DFT results

compound  space group  case  method  remark  result  lab value
Sc3GeTe2  P-3m1  -  GGA-PBEsol  -  calculated bandgap 0.0 eV  -
NiO₆Zn₅  C2/m  +3% shear strain between [100] and [010]  PET-OMat-S (machine-learned potential)  -  energy difference ΔE with respect to the unstrained lattice 1.863 meV/atom; τ 2.013 GPa  -
Fe₆GeZn  P4/mmm  +1.6% biaxial strain in the (001) plane  r²SCAN  -  lattice parameter along the a axis 3.699 Å; unit-cell parameter c 7.068 Å; crystallographic density Dx 8.123 g/cc; mean NN distance 2.556 Å; smallest first-neighbour distance of germanium 2.561 Å; maximum distance from Ge to its first-shell neighbors 2.616 Å  -
Au₂HfMg  Fm3̄m  on the lattice of MgHfPd2  SOGGA  -  near-Fermi-level density of states (DOS, window half-width ≈ 0.2 eV) 0.447 states/eV per atom; mean Fermi speed 6.769 10⁵ m/s  -
Cd₃HgSTe₃  Pm  -  HSE  -  ΔHf -0.5 eV/atom  -
Cs₂GeHgSe₄  I4̄2m  -  GGA-PBEsol  -  second-order elastic constant C13 7.58 GPa; second-order elastic constant C33 72.84 GPa; second-order elastic constant C44 5.51 GPa; Hill-averaged Poisson ratio 0.315; polycrystalline P-wave velocity 2.405 km/s; polycrystalline transverse sound velocity 1.249 km/s  -
CdMgO₆TeZn  R3  -  GGA-PBEsol  -  average volume per atom 11 Å^3/atom  -
CoPd₃  Pm3̄m  -  PBEsol+DMFT  -  largest local d moment surviving at long times in the paramagnet 1.906 μ_B; maximum instantaneous local moment of a d shell 1.986 μ_B  -
Ba6Se3TeS2  C2/m  -2% biaxial strain in the (001) plane  r²SCAN  without LO-TO splitting  highest phonon wavenumber at q = 0 (without LO–TO splitting) 189 cm-1  -
Hg₂NiRh  P4/mmm  -  r²SCAN  -  wavenumber of the lowest-lying optical phonon at the Brillouin zone centre (negative if imaginary) 42.85 cm-1  -
Cd₃PbSe₆Zn₂  Cm  -  evGW0@r2SCAN  -  calculated bandgap 2.1 eV  -
S₂Sb₂Te  R3̄m  -1.5% biaxial strain in the (0001) plane  rev-vdW-DF2  -  energy difference ΔE with respect to the unstrained lattice 3.625 meV/atom; mean in-plane stress σ∥ (positive = tensile) -1.362 GPa  -
AlCdGaSSeTe₂  P1  -  r²SCAN  -  static dielectric constant κ 10  -
Cl₂OS  P2₁/m  at 1 GPa  HSE06+D3(BJ)  -  wavenumber of the lowest-lying optical phonon at the Brillouin zone centre (negative if imaginary) 46.82 cm-1  -
HfSe2Br2  P-1  -  rVV10  -  ΔHf -1.2 eV/atom  -
L12 CrPt₃  Pm3̄m  +1.5% biaxial strain in the (001) plane, other dimensions held  LAK  -  net magnetization 0.9 μB per atom  unstrained CrPt3 (Cu3Au type, Pm-3m): saturation moment per atom = 0.545 μB (0 K, ordered state)
ordered In₀.₅Ga₀.₅P  Cmmm  at 3 GPa  r²SCAN  without LO-TO splitting  highest phonon wavenumber at q = 0 (without LO–TO splitting) 399 cm-1  In0.5Ga0.5P (alloy, F-43m) at ambient pressure: highest zone-centre phonon = 372 cm⁻¹ (infrared transmission)
BaSSe₃Sr₃  Pmmm  -  PBEsol+SOC  doubtful: it includes the strain energy of another functional's geometry  mixing enthalpy with respect to Pmmm Ba₄SSe₃ and Pmmm Sr₄SSe₃ 14.01 meV/atom  -
PbSSeSn  R3̄m  -2% biaxial strain in the (0001) plane  GGA-PBEsol  without LO-TO splitting  highest phonon wavenumber at q = 0 (without LO–TO splitting) 229 cm-1  -
Nb3Sb  Pm-3n  at 2 GPa  r²SCAN  -  average volume per atom 18 Å^3/atom  Nb3Sb (Pm-3n) at ambient pressure: volume = 18.24 Å³/atom (diffraction)
SrZn2  P4/nmm  on the lattice of SrAl2  HSE  -  near-Fermi-level density of states (DOS, window half-width ≈ 0.2 eV) 0.541 states/eV per atom  -
CuAu2AsSe4  I-42m  -  HSE  without LO-TO splitting  highest phonon wavenumber at q = 0 (without LO–TO splitting) 253 cm-1  -
Al₃Cu₂NiZr₃  P6̄2m  -  GGA-PBEsol  -  second-order elastic constant C33 194.5 GPa; second-order elastic constant C44 110.5 GPa; Hill-averaged Poisson ratio 0.266; polycrystalline P-wave velocity 6.189 km/s; polycrystalline transverse sound velocity 3.495 km/s; θD^el 459.7 K  -
MgN₂Zr  R3̄m  -  r²SCAN  -  Γ-point frequency of the computational cell's topmost phonon branch 641.7 cm-1  -